First-principles data

According to PBEsol, a (0001) slab of rhombohedral CoCu$_6$ (R$\bar{3}$m) (thickness t = 14.4 Å) has a near-Fermi-level density of states (DOS, window half-width ≈ 0.2 eV) of 0.506 states/eV per atom, a spin polarization P close to the Fermi level of -33.83 % and a maximum site-projected spin moment of 1.567 Bohr magnetons.

At the MACE-MPA-0 (machine-learned potential) level, triclinic K$_4$Sc$_2$In$_2$PO$_7$ (P1) (intermediate defect pair) shows a pair interaction energy E$_{int}$ (negative values indicate attraction) of -0.716 eV.

At the EAM (force field) level, the (110) surface of Ta4W3Mo4 (C2/m) (4.4 Å film) shows an E$_{surf}$ of 2.37 J m⁻².

According to r²SCAN+D3(BJ), an ultrathin sheet of triclinic CuC$_2$NH$_2$Br (P$\bar{1}$) (2-layer stack) has a calculated minimum direct band gap of 1.230 eV.

According to r²SCAN, β′-molybdenum trioxide has a lattice parameter a of 7.189 Å, a unit-cell edge length b of 7.626 Å, a lattice parameter c of 10.54 Å and a cell angle beta (conventional cell) of 131.9 °. Experiment gives it a = 7.425 Å (neutron powder diffraction, on the paper's own axes).

According to SevenNet-0+D3(BJ) (machine-learned potential), tetragonal tricalcium aluminate (Ca$_3$Al$_2$O$_6$) (I4/mmm) (remark: without LO-TO splitting) has a maximum zone-center phonon frequency (no LO-TO splitting) of 766 cm-1.

According to r²SCAN, the (110) surface of TaWN2 (Cmc21) (12.2 Å film) has an E$_{surf}$ of 2.29 J m⁻².

According to PBEsol, the (100) surface of MgBi2 (C2/m) (10.2 Å film) has a workfunction of 4.26 eV.